Computed values

Formula; Space group; Case; Theory; Result; observed
2H-tungsten diselenide; -; at 3 gigapascals; PBE+D3(BJ); "lattice parameter a 3.249 Å; lattice constant c 12.43 Å; density 9.987 g/cc; avg. NN distance rNN 2.525 Å; smallest first-neighbour distance of tungsten 2.525 Å; longest W bond length in the first coordination shell 2.525 Å"; "WSe2 (2H hexagonal, P63/mmc) at ambient pressure: a = 3.287, c = 12.983 Å (powder, 300 K, synchrotron XRD); WSe2 (hexagonal, P63/mmc) at ambient pressure: density = 9 g/cm³"
ZnBa2Ca2Pd3O8; P4/mmm; -; PBE; near-Fermi-level density of states (DOS, window half-width ≈ 0.4 eV) 0.219 states/eV per atom; -